We ran DFT-HSE06 on the $\mathrm{Ta_{Zr}}$ defect in tetragonal ZrIrGa$_5$ [P4/mmm] (on 1 of 4 sublattice sites) and found that its density of electronic states g(E) within roughly 0.4 eV on either side of the Fermi level is 0.319 states/eV per atom. We ran DFT-r2SCAN on the $\mathrm{Sr_{Ba}}$ defect in tetragonal Ba$_2$AuSb [P4/mmm] (on 1 of 16 sublattice sites) and found that its length of lattice vector a is 5.794 Å, its unit-cell parameter c is 4.187 Å, its ⟨d⟩ from the doped site to its 8 NNs is 3.495 Å and its relative change in mean atomic volume is -0.847 %. Experimentally, WP2 (C2/m) has a = 8.49, b = 3.162, c = 7.456 Å (alpha, monoclinic OsGe2-type, single crystal, single-crystal X-ray diffraction, on the paper's own axes) and a density of 9.3 g/cm³ (α). When monoclinic WP$_2$ is calculated with DFT-r2SCAN, the length of lattice vector a is 8.483 Å, the b is 3.190 Å, the unit-cell parameter c is 7.474 Å, the mass per unit volume is 9.253 g cm⁻³, the mean distance to the closest neighbouring atom is 2.386 Å and the interaxial angle β in the conventional cell is 119.3 deg. We ran optPBE-vdW on triclinic Co$_3$RhAs$_4$P$_4$ [P1] (remark: doubtful: it includes the strain energy of another functional's geometry) and found that its enthalpy of formation is -0.4 eV per atom.